Computed values

DFT (LDA) run on CsRb3I2Br2 in I4/mmm finished: volume = 43.4 Å3/atom
GFN1-xTB (tight binding) run on tetragonal Al3P2As in I-4m2, no. 119 finished: volume = 21.5 Å3/atom
PET-OMat-S (machine-learned potential) run on Pd4GeSi in P-6m2 finished: volume = 14.9 Å3/atom
DFT (LDA) run on cubic nickel disilicide (NiSi2) in Fm-3m, no. 225 finished: volume = 12.8 Å3/atom; vs experiment: volume = 13.17 Å³/atom (diffraction)
MEAM (force field) run on cubic carbon (C) in Fd-3m, no. 227, -3% biaxial strain in the (001) plane finished: volume = 5.5 Å3/atom; vs experiment: unstrained C (Fd-3m): volume = 5.67 Å³/atom (303 K, diffraction)
DFT-PBE run on orthorhombic In2GaAs2Sb in Imm2, no. 44, +1.5% biaxial strain in the (001) plane finished: volume = 30.2 Å3/atom
DFT (LDA) run on 1T-MnTe2 in P-3m1 finished: volume = 22.3 Å3/atom; vs experiment: MnTe2 (Pa-3): volume = 27.89 Å³/atom (diffraction)
DFT-PBE run on rhombohedral IrCo3GeSi3 in R3, no. 146, at 5 GPa finished: volume = 11.8 Å3/atom
DFT-PBEsol run on rhombohedral Ru2Co2NiSi10 in R3m, no. 160, +3% biaxial strain in the (0001) plane finished: volume = 13.9 Å3/atom
r2SCAN+D3(BJ) run on Ta3Hf4VSi8 in Pmm2 finished: volume = 16.2 Å3/atom
DFT (LDA) run on orthorhombic Sr2AuC in Cmcm, no. 63 finished: volume = 23.3 Å3/atom
optB86b-vdW run on W2C in P-31m, -1.5% biaxial strain in the (0001) plane finished: volume = 12.4 Å3/atom